DFT results

LuPaIr2 in P21/c was studied in GGA-PBEsol, where its crystal density equals 16.47 g/cm³ and its density of states at the Fermi level equals 0.79 per eV per atom. Within r²SCAN, VSb2 in I4/mcm is found to have a crystal density of 7.62 g/cm³, a cohesive energy of 3.34 eV/atom and a density of states at the Fermi level of 0.456 per eV per atom. Within r²SCAN, NaRa2OsO6 in Fm-3m is found to have a mean atomic volume of 14.9 Å^3/atom. Within GGA-PBE, CrB-type NbB in Cmcm is found to have a mean atomic volume of 11.5 Å^3/atom. Experiment gives it a volume of 11.39 Å³/atom (diffraction). LaNiSn in C2/m was studied in r²SCAN, where its net magnetic moment μ equals 0.00 μ_B/atom. NaTaO2 in P63/mmc was studied in r²SCAN, where its elastic shear modulus equals 119.5 GPa and its elastic modulus (E) equals 291 GPa. BiSeI in P3m1 was studied in r2SCAN+rVV10, where its heat of formation equals -0.48 eV/atom. Experimentally, BiSeI (Pnma) has a formation enthalpy of -103 kJ/mol (at 298 K, by electromotive force measurements). La2PdAs2 in P63/mmc was studied in r2SCAN+rVV10, where its mean atomic volume equals 25.1 Å^3/atom. BaTi2Se4 in P-1 was studied in r²SCAN, where its calculated energy band gap equals 0.00 eV. Within GGA-PBE, K2PdBi2 in Cmcm is found to have a crystal density of 5.62 g/cm³, a formation energy with respect to competing phases of -36 meV/atom and a cohesive energy of 2.49 eV/atom. KAgCdS2 in Cmme was studied in HSEsol, where its heat of formation equals -0.73 eV/atom. Within HSE, Ho2HgO4 in C2/m (remark: 4f levels left out) is found to have a calculated smallest valence-to-conduction band separation at the same k-point of 3.89 eV.